1. ordered AlP0.5Sb0.5 (space group R3m), under biaxial strain of +2.4% in the (0001) plane: LC-ωPBE calculated energy gap 5.4 eV
2. half-Heusler TaIrGe, under biaxial strain of +2% in the (110) plane: PBEsol calculated energy gap 0.8 eV; vs experimental value: unstrained TaIrGe (cubic half-Heusler (LiAlSi-type), F-43m): band gap 1.64 eV (ceramic, 300 K, UV-vis diffuse reflectance)
3. magnesium nickel oxide (MgNiO2) (space group P4/mmm): PET-OMat-S (machine-learned potential) Debye temperature from elastic constants 687.5 K
4. calcium cadmium tin oxide (CaCdSn2O6) (space group Imm2), with the lattice vectors of CaMgSn2O6: r²SCAN+D3(BJ) wavenumber of the lowest-lying optical phonon at the Brillouin zone centre (negative if imaginary) 55.77 1/cm, ε∞ (isotropic average) 4.083, orientationally averaged refractive index in the long-wavelength limit 2.021
5. calcium palladium hydride (Ca2PdH4) (space group I4/mmm): r2SCAN wavenumber of the lowest-lying optical phonon at the Brillouin zone centre (negative if imaginary) 118.8 1/cm
6. beryllium mercury telluride (BeHg4Te5) (space group I-4): WC calculated energy gap 0.0 eV
7. n = 2 Ruddlesden–Popper Sr3Ti2O7, under biaxial strain of -0.8% in the (001) plane: r2SCAN length of lattice vector a 3.871 Å, c-axis length 20.45 Å, crystal density 5.099 g/cc, average nearest-neighbor distance 2.105 Å, shortest Ti nearest-neighbour distance 1.936 Å, maximum distance from Ti to its first-shell neighbors 1.994 Å; vs experimental value: unstrained Sr3Ti2O7 (I4/mmm): a = 3.899, c = 20.4 Å (diffraction)
8. manganese telluride (MnTe2) (space group P-3m1): LDA (remark: doubtful) wavenumber of the lowest-lying optical phonon at the Brillouin zone centre (negative if imaginary) 114.8 1/cm
9. ordered ZrAl0.5In0.5 (space group I4/mmm): HSE06 ΔHf -0.4 eV per atom
10. zinc gallium oxide (Zn3Ga2O6) (space group R3m): r²SCAN+rVV10 atomic volume 11 A^3/atom
11. In8P3As4Sb (space group Pm): HSE06 ΔHf -0.3 eV per atom
12. Fr2Li2ZnCuPo4 (space group C222): HSE06 DOS within ~0.4 eV of EF 0.365 states/eV per atom, formation energy referenced to the I-4m2 phases of FrLiZnPo2 and FrLiCuPo2 13.44 meV per atom